DFT results

formula & space group & system & theory & remark & result & measured \\
\hline
ZrMnIr & Cmcm & - & r²SCAN & - & volume 16.3 Å³/atom & - \\
Y2Ir2Ga & C2/c & (11-1) surface & r²SCAN & - & surface energy 1.31 J/m2 & - \\
Ba$_{2}$Ge & Pnma & - & r²SCAN & - & density 4.92 g/cm³; energy above competing phases -66 meV/atom; cohesive energy 3.29 eV/atom & - \\
BaIrAs$_{2}$(010) surface & Cmcm & - & r²SCAN & - & adsorption energy of whole H2O in r2SCAN -0.75 eV & - \\
monoclinic arsenic triselenide & P2$_{1}$/c & palladium interstitial (Pd$_{i}$) & the study of a defect in DD-RSH-CAM (with r2SCAN+rVV10's lattice and size correction) & - & defect's donor level by DD-RSH-CAM, below the conduction-band bottom 0.92 eV; defect's deepest level by DD-RSH-CAM, from the nearer band edge 0.92 eV & - \\
magnesium thiogallate & Imma & - & r²SCAN & - & density 3.63 g/cm³; energy above competing phases 93 meV/atom; cohesive energy 3.72 eV/atom & - \\
Ni$_{2}$Te & P-3m1 & - & r2SCAN+rVV10 & - & barrier to sliding 4.16 meV/Å²; barrier to sliding, at the harder gap if there are two 4.16 meV/Å² & - \\
ordered BeGe$_{0.5}$Si$_{0.5}$N$_{2}$ & I-4 & thallium-for-germanium substitution (Tl$_{Ge}$) & r2SCAN, against HSE06's band edges & - & defect's acceptor level, above the valence-band top 1.22 eV; defect's deepest level, from the nearer band edge 1.22 eV & - \\
Sr4FeRh2O9 & P321 & - & r²SCAN & - & shear modulus 58 GPa; Young's modulus 150 GPa & - \\
cesium stannate & Cmcm & - & r²SCAN & - & computed band gap 3.25 eV & - \\
Co2AlB2 & Cmmm & - & r²SCAN & - & largest atomic moment 0.54 μB; magnetisation 0.00 T; size of the spin polarisation at Fermi level 0.00 %; lead of parallel spins over the best other order -7 meV per magnetic atom & - \\
ZrFeCo & Imma & - & r2SCAN, with the LDA for the positron & - & positron lifetime in the perfect crystal 113 ps & - \\
CoBeGe2P4 & I-4 & - & r²SCAN & - & energy of formation -0.21 eV/atom & - \\
V$_{5}$Se$_{4}$ & I4/m & - & GGA-PBEsol & - & volume 15.3 Å³/atom & - \\
layered lithium niobite & - & - & r²SCAN & - & shear modulus 111 GPa; Young's modulus 272 GPa & - \\
rutile germanium dioxide & - & - & r²SCAN & - & energy of formation -1.81 eV/atom & formation enthalpy = -580.1 kJ/mol (298.15 K) \\
chalcopyrite BeGeAs$_{2}$(111) surface & - & - & r2SCAN+rVV10 & may be polar & surface energy 1.19 J/m2 & - \\
Sr2MgAl3 & Cm & - & r²SCAN & - & shear modulus 28 GPa; Young's modulus 68 GPa & - \\
Sc3Mn4Ge4 & Immm & (121) surface & r²SCAN & - & surface energy 1.22 J/m2 & - \\
HfTaCO & Pnma & spin polarization neglected & r²SCAN & - & volume 11.6 Å³/atom & - \\
Sc$_{15}$MoC$_{8}$ & P3m1 & - & r²SCAN & - & net moment 0.07 μB/atom & - \\
BaCu$_{2}$GeS$_{4}$ & P3$_{1}$21 & - & HSE06 & - & computed band gap 2.42 eV & band gap = 2.49 eV (UV-vis diffuse reflectance) \\
FeB-type thorium monosilicide & - & - & r²SCAN & - & net moment 0.00 μB/atom & - \\
HfPd$_{12}$Ge$_{3}$ & P4/mmm & - & r²SCAN & - & energy of formation -0.48 eV/atom & - \\